First-principles data

Compound, Space group, System, Method, Remark, Result, expt.
rutile VO2, P4_2/mnm, -, r²SCAN, -, bulk modulus 242 GPa, "VO2 (monoclinic M1, P21/c): bulk modulus = 194 GPa (single crystal, 300 K, single-crystal XRD equation of state)"
orthorhombic GeS, -, -, HSE, -, calculated band gap 1.7 eV, "band gap = 1.56 eV (orthorhombic layered alpha-GeS, 300 K, optical absorption)"
Li2Ti6O13, C2/m, -, "r2SCANh, of the electrons alone, at long wavelengths", -, birefringence 0.238; refractive index 2.090, -
LiSnF3, R3m, -, r2SCAN+rVV10, -, net magnetic moment 0.0 μB/atom, -
CaZr3O, Cmcm, -, r²SCAN, -, density 5.26 g/cm³; energy above competing phases 331 meV/atom; cohesive energy 5.36 eV/atom; states at Fermi level 0.57 per eV per atom, -
Cd2PCl2, P2_1/c, -, HSE, -, calculated least direct gap 2.43 eV, -
(001)-oriented Sc4O4TeS2 surface, Amm2, -, r²SCAN, -, surface energy 0.5 J/m2, -
CdIn2SnAs4, I-42m, -, r2SCAN+rVV10, -, width of the hyperbolic range of photon energy 0.00 eV; chroma C* 7; lightness L* 69; redness a* 1; yellowness b* 7; share of sunlight that a flat surface absorbs 63 %, -
Ge2Te3, P-31m, -, r2SCAN+rVV10, -, shear modulus 14 GPa; Young's modulus 36 GPa, -
Na2ZrTeO6, P21/c, (010) surface, r²SCAN, -, surface energy 1.4 J/m2, -
(110)-oriented AlTi2O5 surface, Cmc2_1, -, r²SCAN, -, ionization energy 3.9 eV, -
Cu2ZnSiTe2S2, C2, -, r²SCAN, -, volume 22 Å³/atom, -
blue gold (AuIn2), -, -, r²SCAN, -, net magnetic moment 0.0 μB/atom, -
rock salt TbS, -, -, r²SCAN, -, volume 21 Å³/atom, volume = 20.98 Å³/atom (diffraction)
Mo4O4(PO4)5, Cc, -, HSE, -, calculated band gap 1.0 eV, -
Fe5B2, Cmmm, -, r2SCAN+rVV10, -, largest atomic moment 2.82 μB; magnetisation 2.10 T; size of the spin polarisation at Fermi level 7 %; lead of parallel spins over the best other order 33 meV per magnetic atom, -
(210)-oriented HgSiN2 surface, Pna2_1, -, r²SCAN, -, surface energy 1.3 J/m2, -
wurtsalt ZnZrN2, P3m1, -, HSE, -, lattice thermal conductivity in its best direction at 300 K by the Boltzmann equation in HSE06 9.47 W/(m K), -
RhPt3Bi8, P2/m, -, r²SCAN, -, plasma energy in r2SCAN 4.07 eV; resistivity at 300 K of a square wire 8 nm wide in r2SCAN 35.4 μΩ cm; phonon-limited resistivity at 77 K by Ziman's formula in r2SCAN 3.90 μΩ cm; Drude lifetime of the electrons at 300 K in r2SCAN 15.7 fs; rise of the phonon-limited resistivity with temperature at 300 K in r2SCAN 0.344 % per K; ratio of the highest to the lowest resistivity by direction in r2SCAN 1.37, -
(10-2)-oriented Ca2P2Se6 surface, P2_1/c, -, r²SCAN, -, surface energy 0.3 J/m2, -
Pr2CuFeO6, P21/c, -, r2SCAN+U, -, shear modulus 79 GPa; Young's modulus 206 GPa, -
beta-AgGaO2, -, -, r2SCAN's bands fitted to HSE06's (with spin-orbit coupling), -, "band gap of the bands used, in HSE06 with spin-orbit coupling 1.78 eV", -
Hf2InN, P6_3/mmc, -, HSE, -, density 12.03 g/cm³; energy above competing phases -35 meV/atom, -
MnHf8Te6, Pmmn, -, r²SCAN, the magnetic order is undecided, net magnetic moment 0.0 μB/atom, -
(120)-oriented marcasite-type NiSe2 surface, -, NSP calculation, GGA-PBEsol, -, work function 5.1 eV, -
SbF3, Ama2, -, BSE on r2SCAN, -, linear dichroism of the F K edge 2.13 Mb; depth of the F K edge's first peak under the conduction band by the Bethe-Salpeter equation 2.7 eV, -
LaRhGe2, Cmcm, -, anisotropic Eliashberg theory in r2SCAN, -, "superconducting temperature by anisotropic Eliashberg theory in r2SCAN, with any correction for spin-orbit coupling 1.8 K", -
Ca3Mg2Ni13, R-3m, -, "r2SCAN+rVV10, for the best-conducting or the mean polarisation", -, energy of the lowest plasmon for the best-conducting or the mean polarisation 9.16 eV, -
Y6As5, C2/m, (10-1) surface, r²SCAN, -, work function 3.4 eV, -
cubic Laves phase CaNi2, -, -, "r2SCAN, quasi-harmonic to first order", -, mean linear thermal expansion at 300 K by r2SCAN 14.79 10⁻⁶/K; mean linear thermal expansion from 300 to 1000 K by r2SCAN 15.4 10⁻⁶/K; mean Grüneisen parameter at 300 K by r2SCAN 1.63; thermal pressure coefficient at 300 K by r2SCAN 4.30 MPa/K, -
AgZn3InS5, P1, -, "strained cells' levels (r2SCAN, without spin-orbit coupling)", -, electrons' deformation potential 5.3 eV, -
Cu2SiSe3, Cc, -, r²SCAN, -, density 5.25 g/cm³; energy above competing phases 19 meV/atom; cohesive energy 3.69 eV/atom, "density = 5.237 g/cm³ (β, monoclinic, X-ray density)"